First-principles data

PBEsol gives VFe2Ni3 (space group P4/mmm) (under biaxial strain of +1.6% in the (001) plane) a strain normal to the (001) plane of -1.485 %.
rev-vdW-DF2 predicts that Hf3SSe3Te2 (space group P3m1) has a volume of 26.0 Å³/atom.
PBEsol+DMFT gives Pd2Pt2Ni3 (space group Cmmm) (lattice parameters set to Co2Pt2Ni3 values) a largest lasting moment of a d shell in the paramagnet of 0.397 μB, a largest instantaneous moment of a d shell of 1.063 μB and a mass enhancement of the quasiparticles of 1.760.
PET-OMat-S (machine-learned potential) predicts that MgB6 (magnesium hexaboride) (space group Pm-3m) (remark: doubtful: the cell is unstable against strain in DFT) has an elastic constant C11 of 424.5 GPa, an elastic constant C12 of 20.07 GPa and an elastic constant C44 of -27.55 GPa.
r²SCAN gives PdCoNiAuIn6 (space group Pm) (under biaxial strain of -1.5% in the (001) plane) a lattice constant a of 5.413 Å, a lattice constant b of 4.435 Å, a lattice constant c of 7.928 Å, a density of 9.685 g/cm³, a mean distance to the nearest neighbour of 2.680 Å and a shortest distance from In to its first shell of neighbours of 2.660 Å.
r2SCAN+rVV10 gives Pb2CdBeS4 (space group P3m1) (lattice parameters set to Pb2CdBeSe4 values) an electron effective mass of 0.98 m_e.
PBEsol predicts that BaAgAlF6 (space group P312) (3 GPa) has a median energy of the optical transitions of 13.15 eV.
mBJ gives ScPb2TaO6 (space group I4/m) (6 GPa) a theoretical band gap of 3.46 eV.
HSE06 gives TlLi2BiCl6 (space group R-3) (at 2 GPa) a theoretical smallest direct gap of 4.020 eV and a hole mass (harmonic mean over directions) of 0.642 m_e.
r2SCAN+D3(BJ) predicts that TaPt3Se8 (space group C2/m) (-0.8% uniaxial strain along [001]) has a lattice constant a of 23.74 Å, a lattice constant b of 3.683 Å, a lattice constant c of 6.313 Å, a density of 8.738 g/cm³, a mean distance to the nearest neighbour of 2.524 Å and a shortest distance from Ta to its first shell of neighbours of 2.565 Å.
HSE06 predicts that Ru3Pt2Ni (space group C2/m) has a volume of 13.5 Å³/atom.
HSE06+BSE predicts that SiO2 (silica) (space group I4/m) has a binding energy of the lowest direct exciton of 0.833 eV and a refractive index at 589 nm with excitons of 1.677. Measurements on SiO2 (quartz, P3121) find a refractive index of 1.54 (at 633 nm). Measurements on SiO2 (α-quartz, P3121) find an exciton binding energy of 0.6 eV (single crystal, approximate, absorption edge minus first exciton peak).
r²SCAN predicts that Ba3SrNi2Sb2O12 (space group P-4m2) (remark: doubtful: a missing or small moment may come from starting with too little spin, or none) has a reflectance at 589 nm of 33.44 %, a refractive index at 589 nm of 1.486, an extinction coefficient at 589 nm of 1.658, a refractive index at 193 nm of 1.888 and an extinction coefficient at 193 nm of 0.115.
HSE06 gives CdRuNi2C (space group P4/mmm) ([100] axis strained uniaxially by +3%) a density of states within about 0.2 eV of the Fermi level of 0.115 states/eV per atom, an energy relative to the unstrained cell of 7.871 meV/atom and a uniaxial stress, positive in tension of 6.900 GPa.
MS2 gives Ti6MgS2 (space group P-62m) a density of states within about 0.2 eV of the Fermi level of 0.468 states/eV per atom.
PET-OMat-S (machine-learned potential) predicts that FeCo2Ga (space group P4/mmm) has an elastic constant C44 of 123.7 GPa, a Poisson's ratio (Hill average) of 0.301, a longitudinal speed of sound in a polycrystal of 5.780 km/s, a transverse speed of sound in a polycrystal of 3.084 km/s and an elastic Debye temperature of 451.2 K.
BEEF-vdW gives YSi2 (yttrium disilicide) (space group Cmcm) a theoretical band gap of 0.00 eV. Measurements on YSi2 (phase not stated) find a band gap of 0 eV (metallic, no gap).
PBEsol predicts that ordered Sc0.2Al0.8N (space group Immm) has a lowest optical phonon at the zone centre (negative if imaginary) of 206.4 cm⁻¹, a mean electronic relative permittivity of 6.324, an onset of strong absorption (10 per μm) of 3.898 eV, a reflectance at 589 nm of 21.34 %, a refractive index at 589 nm of 2.717 and an extinction coefficient at 589 nm of 0.011. Experiment gives Sc0.2Al0.8N (wurtzite, P63mc) a refractive index of 2.124 (film, at 1550 nm, in the basal plane, prism coupling).
r²SCAN predicts that Ni2Ge3 (space group C2/c) has a volume of 15.3 Å³/atom.
r²SCAN gives IrCo5 (space group P-62m) (+2.4% shear deformation between [1-100] and [0001]) a density of states within about 0.2 eV of the Fermi level of 0.756 states/eV per atom, a spin polarisation near the Fermi level of -65.24 %, a largest spin moment on one atom of 1.934 μB, an energy relative to the unstrained cell of 2.134 meV/atom and a shear stress of 2.414 GPa.
v2-sregTM gives SrLaRu2Ge2 (space group P4mm) (+2.25% shear deformation between [100] and [001]) a density of states within about 0.2 eV of the Fermi level of 0.750 states/eV per atom.
r2SCAN+D3(BJ) predicts that Ti2Se5S (space group Pm) has a formation energy of -1.01 eV/atom.
PBEsol predicts that Ba2Ga3Al4Ge (space group P-4m2) (+4.5% biaxial (001) strain at constant perpendicular cell length) has a density of states within about 0.2 eV of the Fermi level of 0.294 states/eV per atom, an energy relative to the unstrained cell of 32.89 meV/atom and a mean in-plane stress, positive in tension of 4.690 GPa.
PBEsol predicts that La4BiAs2Te (space group P2/m) has a bulk modulus of 64 GPa.